Computed values

We ran PET-OMat-S (machine-learned potential) on CrMnP in P4/nmm and found that its volume is 11.8 Å³/atom.
When PdNi3Si4 in Pm (+2% biaxial strain in the (100) plane) is calculated with PET-OMat-S (machine-learned potential), the volume is 13.1 Å³/atom.
We ran AM05 on CoCuGeSi in Pmc21 (-2.4% uniaxial strain along [010]) and found that its volume is 12.7 Å³/atom.
We ran MACE-MPA-0+D3(BJ) (machine-learned potential) on Bi3SbS6 in R-3m and found that its volume is 25.3 Å³/atom.
When Hf2Nb2N3 in R3m is calculated with PET-OMat-S (machine-learned potential), the volume is 12.8 Å³/atom.
We ran MACE-MPA-0 (machine-learned potential) on LiAg3O2 in Pn-3m and found that its volume is 15.0 Å³/atom. Measurements on LiAg3O2 (Ibam) find a volume of 14.10 Å³/atom (diffraction).
When Li6CdCl8 in Fm-3m is calculated with PET-MAD-S 1.6 (machine-learned potential), the volume is 18.5 Å³/atom.
When CdZnTe2 in P-4m2 (-0.5% uniaxial strain along [100]) is calculated with bond-order (force field), the volume is 30.6 Å³/atom.